According to PBEsol+D3(BJ), HgZn5S6 (mercury zinc sulfide) [Pm, monoclinic] has an average electron effective mass of 0.14 m_0.
At the LDA (VWN) level, the Mn-Pt-Co compound MnPt2Co [P3m1, trigonal] (remark: not the ground state) shows an average DOS within approximately ±0.2 eV of the Fermi level of 2.003 states/eV per atom, a Fermi velocity averaged over the Fermi surface of 1.913 10⁵ m/s, a spin polarization near EF of 9.42 % and a maximum site-projected spin moment of 2.199 Bohr magnetons.
According to PBE+D3(BJ), willemite-II Si3N4 [I-43d] has a mean electronic dielectric constant ε∞ of 4.664, a zero-frequency electronic refractive index (directional average) of 2.160 and an optical birefringence (extraordinary minus ordinary) of 0.000. As measured, Si3N4 (amorphous) has an electronic permittivity of 3.8 and a refractive index of 2 (transparent range).
According to PBE, La3FeAl2O9 (lanthanum iron aluminum oxide) [P4/mmm, tetragonal] (uniaxial [001] strain of +1.5%) has an average DOS within approximately ±0.4 eV of the Fermi level of 0.186 states/eV per atom, a strain-induced change in total energy of 1.820 meV per atom and a stress along the uniaxial loading direction (positive for tension) of 3.686 GPa.
At the MACE-MPA-0 (machine-learned potential) level, GaI3O9 [P6_3, hexagonal] shows an average volume per atom of 15.4 Å³/atom. When GaI3O9 (P63) is measured, the volume is 14.56 Å³/atom (290 K, diffraction).
At the PBEsol level, Al6P5N [P31m] (-1.2% biaxial strain in the (0001) plane) shows a strain-induced change in total energy of 3.650 meV per atom and an average in-plane stress (tensile positive) of -2.671 GPa.
At the PET-OMat-S (machine-learned potential) level, ilmenite-type zinc metagermanate [R-3, rhombohedral] (uniaxial [1-100] strain of -2%) shows an average volume per atom of 10.3 Å³/atom.
At the MACE-MPA-0 (machine-learned potential) level, strontium magnesium molybdenum oxide (Sr2MgMoO6) [Fm-3m, cubic] shows an average volume per atom of 12.8 Å³/atom. When Sr2MgMoO6 (P-1) is measured, the volume is 12.29 Å³/atom (diffraction).